First-principles data

When In3Ga3Al2Sb8 [Cm] is calculated with PBEsol (remark: doubtful: so small a gap may close between the k-points), the theoretical electronic band gap is 0.02 eV.

We ran PBE on the (11$\bar{2}$0) face of silicon carbide [No. 166] (13.9 Å film) and found that its surface energy per unit area is 2.38 J/m². Experiment gives SiC (hexagonal, P63mc) a mean surface energy of 3 J/m².

We ran LDA on an isolated sheet of TiPI [No. 156] (4 layers) and found that its cleaving energy is 0.46 J/m².

We ran PBE+D3(BJ) on InTe [P-6m2] and found that its theoretical electronic band gap is 0.21 eV. Measurements on InTe (I4/mcm) find a band gap of 0.22 eV (polycrystal, optical absorption).

When CsRbSnI6 [F-43m] is calculated with PET-OMAD-S (machine-learned potential), the Voigt–Reuss–Hill shear modulus is 6.21 GPa, the E$_{Hill}$ is 15.87 GPa, the maximum zone-centre vibrational frequency of the computational cell is 161.1 cm^-1 and the ν$_{VRH}$ is 0.279.

When the (0 1 0) face of TaWMo [No. 42] (9.2 Å film) is calculated with LDA, the electron work function is 4.52 eV.

When a neutral missing Si atom (next to 4 Hf, 9 Si and 1 Ta) in Hf$_3$TaSi$_8$ [No. 21] (24-atom cell) is calculated with PBE, the near-Fermi-level density of states (DOS, window half-width ≈ 0.4 eV) is 0.365 states/eV per atom.

When the (001) surface of rock-salt MgSe [Fm-3m] (10.9 Å film) is calculated with r²SCAN, the surface energy per unit area is 0.39 J/m².

We ran PW91 on Ta$_2$NbRu$_9$ [No. 65] and found that its near-Fermi-level density of states (DOS, window half-width ≈ 0.4 eV) is 1.114 states/eV per atom.

When the (10-11) surface of rhombohedral Sb [R-3m] (14.4 Å film) is calculated with LDA, the near-Fermi-level density of states (DOS, window half-width ≈ 0.2 eV) is 0.144 states/eV per atom.

We ran PBEsol on the (11-20) surface of CdZnSeTe [P3m1] (4.3 Å film) and found that its VBM depth below vacuum is 5.78 eV.

When GaAlNP [No. 156] is calculated with HSE03, the theoretical electronic band gap is 0.00 eV.